| crystal | symmetry | functional | mean atomic volume [Å^3/atom] | experimental value |
|---|---|---|---|---|
| Ga4Au3CuSr2 | P-4m2, #115 | r2SCAN meta-GGA | 20.8 | - |
| Zn3CuRh4 | I4/mmm, #139 | r2SCAN meta-GGA | 13.2 | - |
| C5H8O4 | C2/c, #15 | r2SCAN+rVV10 | 8.1 | volume 9.13 Å³/atom (298 K, diffraction) |
| BiPm3Tl4S8 | R-3m, #166 | r2SCAN+rVV10 | 27.1 | - |
| NpZn2I8 | C2/m, #12 | r2SCAN+rVV10 | 39.7 | - |
| AlZnLa2 | Fm-3m, #225 | r2SCAN meta-GGA | 27.4 | - |
| RaCuS3 | P21 | r2SCAN+rVV10 | 25.3 | - |
| Tl2LaPrS4 | P2/m | r2SCAN+rVV10 | 28.5 | - |
| alluaudite-like NaCo3H2P3O12 | - | r2SCAN+U | 10.2 | - |
| Ga6Mg2Ge | Immm, #71 | r2SCAN meta-GGA | 18.3 | - |
| YRu2Ga2B | P4/mmm | r2SCAN meta-GGA | 15.6 | - |
| Ca2YAu3 | Cmmm | r2SCAN meta-GGA | 23.3 | - |